Calculated properties

[PBEsol] La₂ZnGe₃Si₃ in Amm2: D_calc = 5.790 g/cm^3, average distance from each atom to its closest neighbor = 2.560 Å, a-axis length = 4.197 Å, length of lattice vector b = 4.047 Å, length of lattice vector c = 21.80 Å, avg. NN distance at the Zn site (5 neighbors) = 2.475 Å
[PBEsol] γ-Si₃N₄: D_calc = 4.009 g/cm^3, average distance from each atom to its closest neighbor = 1.807 Å, a-axis length = 7.746 Å, shortest interatomic distance involving Si = 1.777 Å [experiment: density 3.93 g/cm³ (cubic spinel, approximate, high-pressure phase metastable at ambient pressure), a = 7.8 Å (γ, powder, X-ray diffraction)]
[r2SCAN] In3AlP2As2 in Pmm2: D_calc = 4.738 g/cm^3, average distance from each atom to its closest neighbor = 2.496 Å, a-axis length = 4.155 Å, length of lattice vector b = 8.351 Å, length of lattice vector c = 5.891 Å, avg. NN distance at the Al site (4 neighbors) = 2.440 Å
[PBE] BaYAu₂O₅ in P4/mmm: D_calc = 8.108 g/cm^3, average distance from each atom to its closest neighbor = 2.257 Å, a-axis length = 4.045 Å, length of lattice vector c = 8.763 Å, avg. NN distance at the Au site (5 neighbors) = 2.168 Å
[PBE] RuMn in Cmmm (remark: not the ground state): D_calc = 9.568 g/cm^3, average distance from each atom to its closest neighbor = 2.556 Å, a-axis length = 2.894 Å, length of lattice vector b = 4.440 Å, length of lattice vector c = 4.215 Å, avg. NN distance at the Mn site (14 neighbors) = 2.775 Å
[PBE+D3(BJ)] SnCdO₂ in P2₁/m: D_calc = 6.380 g/cm^3, average distance from each atom to its closest neighbor = 2.134 Å, a-axis length = 5.083 Å, length of lattice vector b = 3.514 Å, length of lattice vector c = 7.791 Å, conventional-cell β = 100.2 deg
[PBEsol] FePt₂Au in P4/mmm (remark: not the ground state): D_calc = 17.98 g/cm^3, average distance from each atom to its closest neighbor = 2.745 Å, a-axis length = 3.942 Å, length of lattice vector c = 3.822 Å, avg. NN distance at the Au site (12 neighbors) = 2.759 Å
[PBEsol] Cd₂HgS₂Se in Imm2: D_calc = 6.019 g/cm^3, average distance from each atom to its closest neighbor = 2.550 Å, a-axis length = 4.199 Å, length of lattice vector b = 12.59 Å, length of lattice vector c = 5.934 Å, avg. NN distance at the Hg site (4 neighbors) = 2.598 Å
[PBE] lacunar spinel V₄GaS₈ in F4̄3m, +2.4% [001] uniaxial strain: D_calc = 3.782 g/cm^3, average distance from each atom to its closest neighbor = 2.307 Å, minimum first-shell distance around S = 2.305 Å, distance from sulfur to the furthest atom in its first coordination sphere = 2.582 Å, average transverse strain = -0.629 %
[r2SCAN] ilmenite NaBiO3 in R-3: D_calc = 6.490 g/cm^3, average distance from each atom to its closest neighbor = 2.145 Å, a-axis length = 5.587 Å, length of lattice vector c = 15.90 Å, shortest interatomic distance involving Bi = 2.094 Å [experiment: density 6.5 g/cm³ (given as relative density), a = 5.56, c = 16.02 Å (diffraction)]
[PBE] In₆AlSb₇ in Cm: D_calc = 5.238 g/cm^3, average distance from each atom to its closest neighbor = 2.821 Å, a-axis length = 20.24 Å, length of lattice vector b = 4.653 Å, length of lattice vector c = 11.38 Å, conventional-cell β = 112.0 deg
[PBE] HfTiSi2O8 in I-4m2: D_calc = 5.390 g/cm^3, average distance from each atom to its closest neighbor = 1.710 Å, a-axis length = 6.514 Å, length of lattice vector c = 5.962 Å, avg. NN distance at the Ti site (8 neighbors) = 2.138 Å
[r2SCAN] CSi3 in C2/m: D_calc = 2.704 g/cm^3, average distance from each atom to its closest neighbor = 1.958 Å, a-axis length = 11.41 Å, length of lattice vector b = 3.420 Å, length of lattice vector c = 6.143 Å, conventional-cell β = 99.33 deg
[PBE] B₃As₂Sb in Imm2: D_calc = 5.478 g/cm^3, average distance from each atom to its closest neighbor = 2.112 Å, a-axis length = 3.513 Å, length of lattice vector b = 10.54 Å, length of lattice vector c = 4.977 Å, avg. NN distance at the As site (4 neighbors) = 2.103 Å
[PBEsol] AuGaSe2 in P3m1: D_calc = 7.035 g/cm^3, average distance from each atom to its closest neighbor = 2.470 Å, a-axis length = 4.178 Å, length of lattice vector c = 6.630 Å, avg. NN distance at the Ga site (4 neighbors) = 2.540 Å
[PBE+D3(BJ)] In4Se3S in P-3m1, P-3m1 order with 17% unlike pairs: D_calc = 5.317 g/cm^3, average distance from each atom to its closest neighbor = 2.623 Å, a-axis length = 3.983 Å, length of lattice vector c = 33.11 Å